Simulation summary

At the hybrid DFT (HSE06) level, Mn2CuPdNi2 (P4/mmm) (at 4 GPa) shows a density of states within about 0.2 eV of the Fermi level of 0.236 states/eV per atom, a spin polarisation near the Fermi level of -14.76 % and a largest spin moment on one atom of 4.152 μB.
According to WC, Hf4N3 (R-3m) has a density of states within about 0.2 eV of the Fermi level of 0.400 states/eV per atom.
In experiments on TaNi3 (P21/m), a = 4.532, b = 5.125, c = 8.632 Å (quoted cell, on the paper's own axes). According to DFT (r2SCAN), TaNi3 (P2_1/m) has a lattice constant a of 4.502 Å, a lattice constant b of 5.078 Å, a lattice constant c of 8.570 Å, a density of 12.32 g/cm³, a mean distance to the nearest neighbour of 2.526 Å and a β of the conventional cell of 100.8 °.
At the DFT (r2SCAN) level, Hf5Fe (C2/m) shows a density of states within about 0.2 eV of the Fermi level of 0.965 states/eV per atom.
At the DFT-PBE level, ScMnCo (Amm2) shows a magnetic moment of 0.25 μB per atom.
At the hybrid DFT (HSE06) level, CsRbBa2P2 (P-4m2) shows an electron effective mass of 0.27 electron masses.
At the hybrid DFT (HSE06) level, CaIrPd (Imma) shows a formation energy of -0.57 eV per atom.
According to hybrid DFT (HSE06), C5FeSe5 (C2/c) has a computed band gap of 2.24 eV.